Simulation summary

* H$_{2}$CdO$_{2}$ in Cm, #8, under biaxial strain of +3% in the (001) plane: SevenNet-l3i5 (machine-learned potential) average volume per atom 10.7 Å^3/atom [measured: unstrained H2CdO2 (Cm): volume = 9.85 Å³/atom (diffraction)]
* In3PAsSb in Cm: DFT-PBEsol average volume per atom 29.3 Å^3/atom
* intermetallic PtAu$_{2}$ in C2/m, #12, uniaxial [100] strain of -2.4%: DFT-PBEsol average volume per atom 16.3 Å^3/atom
* KBaSb in P63/mmc: mBEEF average volume per atom 39.4 Å^3/atom
* In$_{2}$S$_{3}$ (indium(III) sulfide) in C2/m, #12: DFT (LDA) average volume per atom 22.0 Å^3/atom [measured: In2S3 (R-3c): volume = 21.83 Å³/atom (diffraction)]
* Gd$_{3}$CuO$_{6}$ (gadolinium copper oxide) in P$\bar{1}$, #2: DFT-PBEsol average volume per atom 13.1 Å^3/atom
* TiZr$_{2}$Si$_{2}$ (titanium zirconium silicide) in P4/mbm, #127: DFT (r2SCAN) average volume per atom 17.7 Å^3/atom
* PdF$_{4}$ (palladium tetrafluoride) in Fdd2, #43, under biaxial strain of +0.8% in the (001) plane: optB88-vdW average volume per atom 12.6 Å^3/atom [measured: unstrained PdF4 (Fdd2): volume = 12.57 Å³/atom (diffraction)]
* Hf$_{2}$NiS$_{4}$ (hafnium nickel sulfide) in Cm, #8: DFT-PBEsol average volume per atom 18.3 Å^3/atom
* W$_{2}$S (tungsten sulfide) in P4/nmm, #129: r2SCAN+D3(BJ) average volume per atom 16.2 Å^3/atom
* FeNi2Ge in Fm-3m: DFT (LDA) average volume per atom 11.0 Å^3/atom
* BaCa3Zn4Ge4 in C2/m, -0.8% uniaxial strain along [001]: PET-OMAD-S (machine-learned potential) average volume per atom 22.3 Å^3/atom
* Nb3V3Ir2 in R32: WC average volume per atom 15.1 Å^3/atom
* Zr2NbVN4 in Pmm2: hybrid DFT (HSE06) average volume per atom 10.7 Å^3/atom
* intermetallic Ag$_{7}$In in Fm$\bar{3}$m, #225: hybrid DFT (HSE06) average volume per atom 18.2 Å^3/atom
* intermetallic SrMnSn in P4/nmm, #129: DFT (r2SCAN) (remark: not the ground state) average volume per atom 28.6 Å^3/atom [measured: volume = 28.01 Å³/atom (diffraction)]
* CdCl2 in P42/mnm: hybrid DFT (HSE06) average volume per atom 25.9 Å^3/atom [measured: CdCl2 (R-3m): volume = 24.94 Å³/atom (diffraction)]
* intermetallic NiIn$_{2}$ in Fm$\bar{3}$m, #225, under biaxial strain of +1% in the (001) plane: vdW-DF3-opt1 average volume per atom 19.4 Å^3/atom
* Cu$_{2}$FeBr$_{4}$ (copper iron bromide) in I$\bar{4}$2m, #121: hybrid DFT (HSE06) average volume per atom 27.2 Å^3/atom
* Ba$_{2}$SrWO$_{6}$ (barium strontium tungsten oxide) in C2/m, #12: SCAN+rVV10 average volume per atom 15.7 Å^3/atom
* Sn$_{2}$GeSTe$_{2}$ in P3m1, #156, pressurized to 8 GPa: PET-MAD-S 1.6 (machine-learned potential) average volume per atom 24.5 Å^3/atom
* In4PBiSb2 in R3m: DFT (r2SCAN) average volume per atom 33.5 Å^3/atom
* Na$_{2}$InScS$_{4}$ (sodium indium scandium sulfide) in P$\bar{3}$m1, #164: vdW-DF-cx average volume per atom 20.8 Å^3/atom
* Hf4ZnO2S in P-6m2: MACE-MPA-0 (machine-learned potential) average volume per atom 15.1 Å^3/atom
* D03 Fe3Ga in Fm-3m, at 6 GPa: rMS-RPBEl average volume per atom 11.5 Å^3/atom [measured: Fe3Ga (Pm-3m) at ambient pressure: volume = 12.67 Å³/atom (diffraction)]
* Sr2LuWO6 in C2/m: AM05 average volume per atom 13.6 Å^3/atom
* Ti5CuAl4 in P4/mmm: PET-OMat-S (machine-learned potential) average volume per atom 15.8 Å^3/atom
* KTaO$_{3}$ (KTO) in Pm$\bar{3}$m, #221, uniaxial [111] strain of -1%: DFT (LDA) average volume per atom 12.3 Å^3/atom [measured: unstrained KTaO3 (Pm-3m): volume = 12.69 Å³/atom (298 K, diffraction)]
* intermetallic VCo$_{3}$Al$_{2}$ in P4/mmm, #123: DFT (r2SCAN) average volume per atom 11.6 Å^3/atom
* ordered Sr$_{0.5}$Ca$_{0.5}$PtGeSi$_{2}$ in Amm2, #38: r2SCAN-L average volume per atom 19.1 Å^3/atom
* Cs$_{2}$NaInBr$_{4}$ (cesium sodium indium bromide) in P2/m, #10: DFT (r2SCAN) average volume per atom 39.5 Å^3/atom
* ordered SrSe$_{0.8}$Te$_{0.2}$ in Immm, #71: BEEF-vdW average volume per atom 33.3 Å^3/atom